{"compound": "strontium hafnium nickel arsenide (SrHfNiAs2)", "space_group": "I-4m2", "method": "DFT (r2SCAN)", "lowest optical phonon frequency at Γ (imaginary shown as negative) [1/cm]": 76.98}
{"compound": "Ti-Sn compound Ti3Sn", "space_group": "Pm-3m", "system": "[111] axis strained uniaxially by -0.5%", "method": "DFT (PBEsol)", "volume [Å³ per atom]": 17.3}
{"compound": "potassium magnesium antimonide (KMg4Sb3)", "space_group": "R-3m", "system": "+1% (0001) biaxial strain", "method": "hybrid DFT (HSE06)", "volume [Å³ per atom]": 31.0}
{"compound": "indium gallium aluminum nitride (InGaAlN3)", "space_group": "P3m1", "system": "[0001] axis strained uniaxially by +2%", "method": "hybrid DFT (HSE06)", "calculated band-gap energy [eV]": 1.77}
{"compound": "M'-type LuTaO4", "method": "DFT (LDA)", "volume [Å³ per atom]": 11.3, "experiment": "volume = 11.92 Å³/atom (diffraction)"}
{"compound": "TaB", "space_group": "Cmcm", "method": "rev-vdW-DF2", "DOS within ~0.2 eV of E_F [states/eV per atom]": 0.214, "Fermi-surface average of v_F [10⁵ m/s]": 6.448}
{"compound": "ordered BiSbSe0.5Te2.5", "space_group": "C2/m", "method": "evGW0@r2SCAN", "calculated band-gap energy [eV]": 0.41}
{"compound": "CuAl2AsSe2", "space_group": "I-4m2", "method": "DFT (PBEsol)", "lowest optical phonon frequency at Γ (imaginary shown as negative) [1/cm]": 56.96}